* WAlN2 [Pmm2]: WC density of states within about 0.2 eV of the Fermi level 0.232 states/eV per atom, mean Fermi velocity 5.378 10⁵ m/s
* ThO₂ [Fm3̄m, #225]: DFT-r2SCAN volume 14.6 Å³ per atom [lab value: volume = 14.57 Å³/atom (diffraction)]
* HfRhGe [P-62m]: DFT-r2SCAN volume 16.3 Å³ per atom
* YScInN₃ [P3m1, #156]: MACE-MPA-0 (machine-learned potential) elastic constant C44 81.93 GPa, Poisson's ratio (Hill average) 0.254, longitudinal speed of sound in a polycrystal 6.867 km/s, transverse speed of sound in a polycrystal 3.941 km/s, elastic Debye temperature 552.8 K
* ordered Ta₀.₆Nb₀.₄Ru [P4/mmm, #123], biaxially strained by -3% in the (110) plane: DFT-PBEsol strain normal to the (110) plane 3.699 %
* hexagonal MoSi₂, biaxially strained by +3.6% in the (0001) plane: DFT-PBE volume 14.2 Å³ per atom [lab value: unstrained MoSi2 (I4/mmm): volume = 13.42 Å³/atom (diffraction)]
* CoCu [P6̄m2, #187], uniaxial [112̄0] strain of +1%: WC density of states within about 0.2 eV of the Fermi level 1.031 states/eV per atom, mean Fermi velocity 3.079 10⁵ m/s, spin polarisation near the Fermi level -65.41 %, largest spin moment on one atom 1.574 μB
* GaAl₂Sb₃ [P3m1, #156], uniaxial [0001] strain of -2.4%: PET-OMAD-S (machine-learned potential) energy relative to the unstrained cell 4.629 meV/atom, uniaxial stress, positive in tension -2.105 GPa